Simulation summary

AlCo2Ag (P4/mmm) by DFT (PBE) -> average DOS within approximately ±0.2 eV of the Fermi level 1.166 states/eV per atom, ⟨vF⟩ 1.909 10⁵ m/s, spin polarisation of the electronic states near the Fermi level -77.33 %, maximum site-projected spin moment 1.133 μ_B
hexagonal WN (P-6m2), cell parameters taken from WC by DFT (PBE) -> average DOS within approximately ±0.2 eV of the Fermi level 0.512 states/eV per atom, ⟨vF⟩ 6.909 10⁵ m/s, unscreened plasma energy averaged over polarisation directions 7.950 eV, ħω_p,ab 7.598 eV, unscreened plasma frequency along c 8.610 eV, orientation-averaged ρλ product 5.570 10⁻¹⁶ Ω m²
Ir, at 5 GPa by r2SCAN meta-GGA -> average DOS within approximately ±0.2 eV of the Fermi level 0.858 states/eV per atom, ⟨vF⟩ 8.321 10⁵ m/s, unscreened plasma energy averaged over polarisation directions 10.91 eV, orientation-averaged ρλ product 3.708 10⁻¹⁶ Ω m²; vs experiment: Ir (Fm-3m): product of resistivity and mean free path = 3.8 10⁻¹⁶ Ω m² (film, 295 K, by Fuchs' model, Fuchs-Sondheimer fit of resistivity against thickness)
WSiC2 (P3m1), cell parameters taken from WAlC2 by revTPSS -> average DOS within approximately ±0.2 eV of the Fermi level 0.339 states/eV per atom, ⟨vF⟩ 3.774 10⁵ m/s
RuAgCu2 (P3m1) by DFT (PBE) -> average DOS within approximately ±0.2 eV of the Fermi level 0.844 states/eV per atom, ⟨vF⟩ 4.130 10⁵ m/s
HfTa2CN2 (P3m1), cell parameters taken from HfZr2CN2 by DFT (PBEsol) -> average DOS within approximately ±0.2 eV of the Fermi level 0.409 states/eV per atom, unscreened plasma energy averaged over polarisation directions 7.454 eV, ħω_p,ab 7.570 eV, unscreened plasma frequency along c 7.217 eV, orientation-averaged ρλ product 7.261 10⁻¹⁶ Ω m², (ρλ)_ab 7.001 10⁻¹⁶ Ω m²
rock-salt ZrN, +2.4% biaxial strain parallel to (001) by DFT (PBEsol) -> average DOS within approximately ±0.2 eV of the Fermi level 0.335 states/eV per atom, ⟨vF⟩ 9.991 10⁵ m/s, unscreened plasma energy averaged over polarisation directions 8.635 eV, ħω_p,ab 8.511 eV, unscreened plasma frequency along c 8.879 eV, orientation-averaged ρλ product 6.818 10⁻¹⁶ Ω m²; vs experiment: ZrN (Fm-3m): plasma energy = 8.08 eV (film, Drude-Lorentz fit to a published dielectric function), plasma energy = 7.66 eV (film, 295 K, Drude-Lorentz fit to published optical spectra), plasma energy = 7.35 eV (film, 295 K, Drude-Lorentz fit to published optical spectra)
WIr2Ti (P4/mmm) by r2SCAN meta-GGA -> average DOS within approximately ±0.2 eV of the Fermi level 0.727 states/eV per atom, ⟨vF⟩ 4.422 10⁵ m/s, G_VRH 123.5 GPa, Young's modulus E in the Hill approximation 325.1 GPa, stiffness matrix element C11 541.2 GPa, stiffness matrix element C12 137.6 GPa
ordered TaGe0.5Si1.5 (P4mm) by DFT (PBEsol) -> average DOS within approximately ±0.2 eV of the Fermi level 0.271 states/eV per atom, G_VRH 140.6 GPa, Young's modulus E in the Hill approximation 336.4 GPa, stiffness matrix element C11 276.5 GPa, stiffness matrix element C12 154.1 GPa, stiffness matrix element C13 99.29 GPa
LaPt2 (Fd-3m), on the lattice of YPt2 by DFT (PBEsol) -> average DOS within approximately ±0.2 eV of the Fermi level 0.365 states/eV per atom, unscreened plasma energy averaged over polarisation directions 3.098 eV, orientation-averaged ρλ product 22.70 10⁻¹⁶ Ω m²
NbGa3 (I4/mmm) by DFT (PBEsol) -> average DOS within approximately ±0.2 eV of the Fermi level 0.160 states/eV per atom, ⟨vF⟩ 3.505 10⁵ m/s, unscreened plasma energy averaged over polarisation directions 2.308 eV, ħω_p,ab 2.223 eV, unscreened plasma frequency along c 2.468 eV, orientation-averaged ρλ product 44.62 10⁻¹⁶ Ω m²
ordered W0.875Mo0.125 (P-4m2) by DFT (PBE) -> average DOS within approximately ±0.2 eV of the Fermi level 0.329 states/eV per atom
NbMoN2 (Pmm2), cell parameters taken from WMoN2 by r2SCAN meta-GGA -> average DOS within approximately ±0.2 eV of the Fermi level 0.371 states/eV per atom, ⟨vF⟩ 4.940 10⁵ m/s
rock-salt ScP (Fm-3m) by DFT (PBEsol) -> average DOS within approximately ±0.2 eV of the Fermi level 0.131 states/eV per atom, G_VRH 67.17 GPa, Young's modulus E in the Hill approximation 166.0 GPa, stiffness matrix element C11 241.8 GPa, stiffness matrix element C12 35.89 GPa, stiffness matrix element C44 50.13 GPa
ordered W0.5Mo0.5Ge0.5Si1.5 (P4mm) by DFT (PBE) -> average DOS within approximately ±0.2 eV of the Fermi level 0.115 states/eV per atom
γ-CuTi-type ZrAg, +1.2% [110] uniaxial strain by DFT-LDA -> average DOS within approximately ±0.2 eV of the Fermi level 0.553 states/eV per atom, ⟨vF⟩ 4.861 10⁵ m/s, energy relative to the unstrained structure 1.339 meV/atom, σ_uniaxial (tensile > 0) 1.864 GPa